Computed values

crystal	space group	case	theory	remark	result	experiment
defect stannite zinc gallium selenide	-	Ge_Ga center, 1 in 10	HSE	-	calculated widest gap in the density of states around EF 1.064 eV; calculated energy of the lowest unoccupied state relative to the highest occupied state 0.330 eV; net spin magnetic moment per cell 1 μ_B; max. atomic spin moment ms 0.146 μ_B	undoped ZnGa2Se4 (defective stannite, I-42m): band gap 2.32 eV (single crystal, 298 K, optical absorption)
In2Al2As3Sb	Pmm2, No. 25	-	HSE	-	calculated widest gap in the density of states around EF 1.006 eV; calculated energy of the lowest unoccupied state relative to the highest occupied state 1.006 eV	-
Mg3Sn5O8	P4mm, No. 99	-	PBEsol0	-	calculated widest gap in the density of states around EF 2.343 eV; calculated energy of the lowest unoccupied state relative to the highest occupied state 2.343 eV	-
ordered Sc0.625In0.375N	Fmm2, No. 42	neutral N_i center, 48-atom cell	HSE	-	calculated widest gap in the density of states around EF 1.568 eV; calculated energy of the lowest unoccupied state relative to the highest occupied state 1.568 eV; net spin magnetic moment per cell 1 μ_B; max. atomic spin moment ms 0.215 μ_B	-
SrCu2O2	I41/amd	B substituting for Cu, 12.5% B	HSE	-	calculated widest gap in the density of states around EF 2.149 eV; calculated energy of the lowest unoccupied state relative to the highest occupied state 2.149 eV	undoped SrCu2O2 (I41/amd): band gap 3.3 eV (298 K)
ZrBrCl	-	neutral Cl_Br center in a sheet, 36-atom cell	HSE	-	calculated widest gap in the density of states around EF 1.513 eV; calculated energy of the lowest unoccupied state relative to the highest occupied state 1.513 eV	-
In2AlAs3	Pm	Sn substituting for Al (site 1 of 2), 1 in 4	r²SCAN	-	calculated widest gap in the density of states around EF 0.327 eV; calculated energy of the lowest unoccupied state relative to the highest occupied state 0.000 eV	-
CsNiF3	R3m	-	GGA-PBEsol	-	calculated widest gap in the density of states around EF 1.385 eV; calculated energy of the lowest unoccupied state relative to the highest occupied state 1.385 eV	-
Ga3P2As	C222, No. 21	-	DFT-LDA	-	calculated widest gap in the density of states around EF 1.165 eV; calculated energy of the lowest unoccupied state relative to the highest occupied state 1.165 eV	-
CdZnSSe	Pm, No. 6	neutral V_Se center (site 1 of 4), 32-atom cell	DSH	-	calculated widest gap in the density of states around EF 2.323 eV; calculated energy of the lowest unoccupied state relative to the highest occupied state 2.323 eV	Cd0.5Zn0.5S0.5Se0.5 (wurtzite, P63mc): band gap 2.43 eV (film, 300 K, optical transmission)
ordered CdS0.25Te0.75	P-4m2, No. 115	neutral V_Cd center (next to 2 S and 2 Te), 32-atom cell	WC	-	calculated widest gap in the density of states around EF 0.701 eV; calculated energy of the lowest unoccupied state relative to the highest occupied state 0.000 eV	-
YScTa2O8	C2, No. 5	P_O center (site 4 of 4), 1 in 16	DD-r2SCANH	doubtful	calculated widest gap in the density of states around EF 2.236 eV	-
strontium pyrovanadate	C2/m, No. 12	-	r²SCAN	-	calculated widest gap in the density of states around EF 3.703 eV; calculated energy of the lowest unoccupied state relative to the highest occupied state 3.703 eV	Sr2V2O7 (P-1): band gap 2.97 eV (powder, UV-visible absorption edge)
RbScHgF6	P312, No. 149	O_F center, 16.7% O	evGW0@r2SCAN	-	calculated widest gap in the density of states around EF 5.372 eV; calculated energy of the lowest unoccupied state relative to the highest occupied state 5.372 eV	-
MgY2GeO6	R-3, No. 148	neutral Ge_Mg center, 40-atom cell	HSE	-	calculated widest gap in the density of states around EF 3.777 eV; calculated energy of the lowest unoccupied state relative to the highest occupied state 3.777 eV	-
wurtzite zinc sulfide	P63mc, No. 186	C_Zn center, 1 in 24	GGA-PBEsol	-	calculated widest gap in the density of states around EF 1.230 eV; calculated energy of the lowest unoccupied state relative to the highest occupied state 0.373 eV	undoped ZnS (2H, P63mc): band gap 3.91 eV (2 K, gap at Gamma)
calcium metavanadate	C2/m, No. 12	Cr_V center, 1 in 6	GW (G0W0@r2SCAN)	doubtful	calculated widest gap in the density of states around EF 3.028 eV	-
SrCaSi	F-43m, No. 216	neutral V_Sr center, 24-atom cell	DFT-LDA	doubtful: the moment doesn't fit the electron count, so bands are partly filled on this k-mesh	calculated widest gap in the density of states around EF 0.432 eV; calculated energy of the lowest unoccupied state relative to the highest occupied state 0.000 eV	-
B-V2O5	C2/c	Rh substituting for V, 1 in 8	r2SCAN+D3(BJ)	-	calculated widest gap in the density of states around EF 0.708 eV; calculated energy of the lowest unoccupied state relative to the highest occupied state 0.257 eV	undoped V2O5 (Pmmn): band gap 2.1 eV
CaGa2As2O7	R32, No. 155	F_O center (2-fold site), 1 in 21	r2SCANh	-	calculated widest gap in the density of states around EF 3.874 eV; calculated energy of the lowest unoccupied state relative to the highest occupied state 0.667 eV; net spin magnetic moment per cell 1 μ_B; max. atomic spin moment ms 0.053 μ_B	-
ordered Sc0.75Al0.25N	Pmmn, No. 59	Ti_Sc center (site 1 of 3), 8.33% Ti	HSE	-	calculated widest gap in the density of states around EF 1.113 eV; calculated energy of the lowest unoccupied state relative to the highest occupied state 0.000 eV	-
alpha-PbO2-type SnO2	Pbcn	-	DD-RSH-CAM	-	calculated widest gap in the density of states around EF 4.597 eV; calculated energy of the lowest unoccupied state relative to the highest occupied state 4.597 eV	SnO2 (Pbcn): band gap 3.74 eV (film, optical transmission)
KNa2P	Pmmn	neutral F interstitial, 32-atom cell	HSE	doubtful: a hybrid seldom loses a moment, so this one has probably kept a false state from its start	calculated widest gap in the density of states around EF 0.781 eV; calculated energy of the lowest unoccupied state relative to the highest occupied state 0.000 eV; net spin magnetic moment per cell 0.000 μ_B; max. atomic spin moment ms 0.092 μ_B	-
Ga5AlPAs5	Cm, No. 8	neutral V_As center (site 3 of 5), 36-atom cell	GAM	-	calculated widest gap in the density of states around EF 0.641 eV; calculated energy of the lowest unoccupied state relative to the highest occupied state 0.000 eV	-
MgMoN2	P63/mmc	Pd substituting for Mg, 1 in 8	HSE	-	calculated widest gap in the density of states around EF 0.786 eV	-
NaAg2SbBr6	R3, No. 146	-	HSE	-	calculated widest gap in the density of states around EF 3.372 eV; calculated energy of the lowest unoccupied state relative to the highest occupied state 3.372 eV	-
ordered PtS0.5Se0.5	P-4m2, No. 115	neutral V_Pt center, 32-atom cell	HSE	-	calculated widest gap in the density of states around EF 0.802 eV; calculated energy of the lowest unoccupied state relative to the highest occupied state 0.324 eV	-
ordered Mg0.6Hg0.4Se	I-4m2, No. 119	-	GGA-PBEsol	-	calculated widest gap in the density of states around EF 0.566 eV; calculated energy of the lowest unoccupied state relative to the highest occupied state 0.566 eV	-
CsCuS4	P212121, No. 19	-	DFT-LDA	-	calculated widest gap in the density of states around EF 1.715 eV; calculated energy of the lowest unoccupied state relative to the highest occupied state 1.715 eV	-
Sr4NiO6	R-3c, No. 167	Se_O center, 8.33% Se	HSE	doubtful: the moment doesn't fit the electron count, so bands are partly filled on this k-mesh	calculated widest gap in the density of states around EF 0.397 eV; calculated energy of the lowest unoccupied state relative to the highest occupied state 0.000 eV; net spin magnetic moment per cell 1 μ_B; max. atomic spin moment ms 0.754 μ_B	-
NaBeP	P63/mmc	neutral P vacancy, 54-atom cell	HSE	-	calculated widest gap in the density of states around EF 1.318 eV; calculated energy of the lowest unoccupied state relative to the highest occupied state 0.000 eV	-
Na2ZnSi2O6	Fdd2, No. 43	Se_O center (site 2 of 3), 1 in 24	PBE0	-	calculated widest gap in the density of states around EF 5.207 eV; calculated energy of the lowest unoccupied state relative to the highest occupied state 5.207 eV	-